DFT results

Task: estimate the PET-OMAD-S (machine-learned potential) result for ordered Sn0.375Ge0.625 (#215).
Answer: mean atomic volume 27.1 A^3/atom

Measurements on KLaS2 (R-3m) at ambient pressure find a volume of 28.79 Å³/atom (300 K, diffraction).
Q: What does DFT-PBEsol give for KLaS2 (R-3m) (at 3 GPa)?
A: The mean atomic volume is 26.4 A^3/atom.

As measured, PtS (P42/mmc) at ambient pressure has a volume of 18.36 Å³/atom (diffraction).
Task: estimate the PET-OMat-S (machine-learned potential) result for cooperite (PtS) (at 3 GPa).
Answer: mean atomic volume 18.5 A^3/atom

In experiments on unstrained AsNi (P63/mmc), the volume is 14.07 Å³/atom (diffraction).
Q: What does DFT-PBE give for nickeline (AsNi) (+1% biaxial strain in the (11-20) plane)?
A: The mean atomic volume is 14.7 A^3/atom.

Task: estimate the optB88-vdW result for Ga2InN3 (#119).
Answer: mean atomic volume 13.3 A^3/atom

Q: What does DFT-r2SCAN give for D022 Al3V (at 12 GPa)?
A: The mean atomic volume is 13.4 A^3/atom.

When CSi (F-43m) is measured, the volume is 10.35 Å³/atom (diffraction).
Task: estimate the PET-OMat-S (machine-learned potential) result for 3C-CSi.
Answer: mean atomic volume 10.5 A^3/atom

In experiments on unstrained Mo (Im-3m), the volume is 15.59 Å³/atom (diffraction).
Task: estimate the PET-OMat-S (machine-learned potential) result for Mo (-1.6% biaxial strain in the (001) plane).
Answer: mean atomic volume 15.5 A^3/atom

In the lab, GaN (P63mc) shows a volume of 11.52 Å³/atom (diffraction).
Task: estimate the GFN1-xTB (tight binding) result for GaN.
Answer: mean atomic volume 13.0 A^3/atom

Task: estimate the GFN1-xTB (tight binding) result for InAl2P3 (P3m1).
Answer: mean atomic volume 23.1 A^3/atom

Task: estimate the DFT (LDA) result for BaGeHSc (#187).
Answer: mean atomic volume 21.2 A^3/atom

Task: estimate the DFT (LDA) result for SnSr3Te4 (#221).
Answer: mean atomic volume 33.9 A^3/atom

Task: estimate the SCAN result for rock-salt HfC (Fm-3m).
Answer: mean atomic volume 12.4 A^3/atom

When Cu2LiSi (Fm-3m) is measured, the volume is 12.04 Å³/atom (diffraction).
Q: What does PET-OMAD-S (machine-learned potential) give for Cu2LiSi (#225)?
A: The mean atomic volume is 11.5 A^3/atom.

Q: What does PW91 give for Cd2MgSe3 (#156)?
A: The mean atomic volume is 28.5 A^3/atom.

Measurements on CY2 (R-3m) at ambient pressure find a volume of 22.71 Å³/atom (diffraction).
Task: estimate the DFT-PBE result for CY2 (#166) (at 6 GPa).
Answer: mean atomic volume 21.2 A^3/atom

In experiments on O3PbTi (P4mm) at ambient pressure, the volume is 12.66 Å³/atom (90 K, diffraction).
Task: estimate the PET-OMAD-S (machine-learned potential) result for tetragonal perovskite O3PbTi (at 10 GPa).
Answer: mean atomic volume 11.5 A^3/atom

When unstrained HfN (Fm-3m) is measured, the volume is 11.53 Å³/atom (diffraction).
Task: estimate the SevenNet-l3i5 (machine-learned potential) result for rock-salt HfN (Fm-3m) (+1% uniaxial strain along [001]).
Answer: mean atomic volume 11.7 A^3/atom

When Au2Bi (Fd-3m) at ambient pressure is measured, the volume is 20.87 Å³/atom (diffraction).
Q: What does r2SCAN+D3(BJ) give for maldonite (Au2Bi) (at 6 GPa)?
A: The mean atomic volume is 20.2 A^3/atom.

In the lab, HgS (F-43m) shows a volume of 25.05 Å³/atom (diffraction).
Task: estimate the PET-OMAD-S (machine-learned potential) result for metacinnabar (HgS).
Answer: mean atomic volume 25.3 A^3/atom

In the lab, F2Mg (P42/mnm) shows a volume of 10.88 Å³/atom (diffraction).
Q: What does PET-OMAD-S (machine-learned potential) give for sellaite (F2Mg)?
A: The mean atomic volume is 11.0 A^3/atom.

Experiment gives unstrained B (R-3m) a volume of 7.32 Å³/atom (diffraction).
Task: estimate the DFT-PBEsol result for α-rhombohedral B (-1.6% biaxial strain in the (10-10) plane).
Answer: mean atomic volume 7.0 A^3/atom

As measured, unstrained CdTe (F-43m) has a volume of 34.01 Å³/atom (diffraction).
Q: What does Stillinger-Weber (force field) give for CdTe (+3.6% biaxial strain in the (001) plane)?
A: The mean atomic volume is 35.8 A^3/atom.

Task: estimate the PET-MAD-S 1.6 (machine-learned potential) result for C2HfSi (#115) (-1% biaxial strain in the (001) plane).
Answer: mean atomic volume 12.8 A^3/atom